Calculated properties

IrCo3Si8 in Cmmm by r2SCAN+rVV10 → calculated band gap 0.0 eV
H4FeO2Cl2 in C2/m by GGA-PBEsol → shear modulus (Hill average) 8.82 GPa, Young's modulus (Hill average) 23.54 GPa, largest spin moment on one atom 3.276 μB, Poisson's ratio (Hill average) 0.335, longitudinal speed of sound in a polycrystal 3.747 km/s, transverse speed of sound in a polycrystal 1.868 km/s
HfSnO4 in Cmmm, +1.2% uniaxial strain along [100] by PET-OMAD-S (machine-learned potential) (remark: without LO-TO splitting) → highest zone-center phonon frequency 738 cm⁻¹
Zr3Ti3CrN7 in Cm by GGA-PBE → net magnetic moment 0.2 μB per atom
Ga3AlAs4 in P3m1, +3.6% uniaxial strain along [0001] by GFN1-xTB (tight binding) (remark: without LO-TO splitting) → highest zone-center phonon frequency 305 cm⁻¹
Al1 N3 W2 in Immm, No. 71, at 4 GPa by GGA-PBEsol → lattice constant a 2.818 Å, lattice constant b 4.137 Å, lattice constant c 9.592 Å, density 12.97 g/cm³, mean distance to the nearest neighbour 2.021 Å, shortest distance from W to its first shell of neighbours 2.111 Å
ordered W0.5Mo0.5S2 in P-3m1, No. 164, -0.5% biaxial strain in the (0001) plane by r2SCAN+D3(BJ)+SOC → volume 18 Å³ per atom
TaP in P-6m2 by GGA-PBEsol → volume 15 Å³ per atom
sinoite (disilicon dinitride oxide), +2% uniaxial strain along [100], other dimensions held by PET-OMat-S (machine-learned potential) → lowest optical phonon at the zone centre (negative if imaginary) 176.0 cm⁻¹
SnZnPCl, sheet by HSE03 (remark: doubtful) → ionization potential 5.0 eV
Br1 P1 Ru1 in P-6m2, No. 187, at 1 GPa by r²SCAN → density of states within about 0.2 eV of the Fermi level 0.369 states/eV per atom, spin polarisation near the Fermi level -11.12 %, largest spin moment on one atom 2.940 μB
tantalum disulfide (TaS2), 2D slab, +2% biaxial strain in its plane by WC → density of states within about 0.2 eV of the Fermi level 0.540 states/eV per atom, energy relative to the unstrained cell 9.191 meV/atom, mean in-plane stress, positive in tension 2.263 N/m
As2 Mn2 Sr1 in P-3m1, No. 164, +1.6% biaxial strain in the (0001) plane by SevenNet-l3i5 (machine-learned potential) → volume 22 Å³ per atom
TaZr2N3 in I4/mmm, +3% uniaxial strain along [100] by r²SCAN (remark: doubtful) → energy relative to the unstrained cell 8.709 meV/atom
Cu1 Ga1 La1 S4 in I4mm, No. 107, at 15 GPa by GGA-PBEsol → volume 16 Å³ per atom
Ge1 O2 Pb1 in Cm, No. 8, at 2 GPa by rev-vdW-DF2 (remark: doubtful) → hole mass (harmonic mean over directions) 2.646 m_e
Br4 Fe1 Na1 in P4/mmm, No. 123 by r²SCAN → net magnetic moment 0.0 μB per atom
CaGa2 in P63/mmc by MACE-MPA-0 (machine-learned potential) → formation energy -0.5 eV per atom [lab value: formation enthalpy = -116 kJ/mol, or -0.402 eV per atom (give or take 0.05, at 298 K, by liquid-gallium solution calorimetry)]
Au1 Na1 Te1 in P6_3/mmc, No. 194, +1% uniaxial strain along [0001] by GGA-PBE (remark: without LO-TO splitting) → highest zone-center phonon frequency 123 cm⁻¹
ScBiAl2O6 in I-42m, at 5 GPa by CHGNet 0.3.0 (machine-learned potential) → volume 10 Å³ per atom
ordered In0.5Ga0.5P0.5Sb0.5 in P3m1, No. 156, +4.5% shear strain between [1-100] and [11-20] by GGA-PBEsol → mean distance to the nearest neighbour 2.537 Å, shortest distance from Ga to its first shell of neighbours 2.476 Å, longest distance from Ga to its first shell of neighbours 2.658 Å
Au1 In1 O1 in Cmme, No. 67 by GGA-PBEsol → lattice constant a 6.200 Å, lattice constant b 8.485 Å, lattice constant c 4.494 Å, density 9.210 g/cm³, mean distance to the nearest neighbour 2.119 Å
InGaAlP3 in P3m1, +2% biaxial strain in the (0001) plane by GFN1-xTB (tight binding) → energy relative to the unstrained cell 7.689 meV/atom, mean in-plane stress, positive in tension 2.615 GPa
ordered MoS0.5Te1.5 in P-3m1, No. 164, -1.5% biaxial strain in the (0001) plane by rev-vdW-DF2 → volume 23 Å³ per atom
rock-salt strontium sulfide, +2% uniaxial strain along [001] by PBEsol+D3(BJ) → calculated band gap 2.2 eV [lab value: unstrained SrS (face-centred cubic, Fm-3m): band gap = 4.3 eV]
Mg6S2SeTe3 in Cm by GGA-PBEsol → hole mass (harmonic mean over directions) 0.827 m_e
ordered Sn0.375Ge0.625S0.5Se0.5, 2D slab, +2% biaxial strain in its plane by LDA (remark: doubtful) → electron affinity 4.1 eV
ordered NaTa0.5Nb0.5O3 in Fm-3m, No. 225, +2% uniaxial strain along [110], other dimensions held by r²SCAN → mean distance to the nearest neighbour 2.145 Å, shortest distance from Nb to its first shell of neighbours 1.972 Å, longest distance from Nb to its first shell of neighbours 1.994 Å
Cu5 Ni5 Y2 in Pmmm, No. 47 by GGA-PBE → volume 14 Å³ per atom
Cd6 S3 Se2 Te1 in P3m1, No. 156, -1.5% biaxial strain in the (0001) plane by SevenNet-l3i5 (machine-learned potential) → volume 29 Å³ per atom
ordered Si0.5Ge0.5 in Amm2, No. 38, +2.4% biaxial strain in the (100) plane by LDA → lowest optical phonon at the zone centre (negative if imaginary) 81.64 cm⁻¹
Pb2BiTaO6 in Fm-3m by GGA-PBE → hole mass (harmonic mean over directions) 0.319 m_e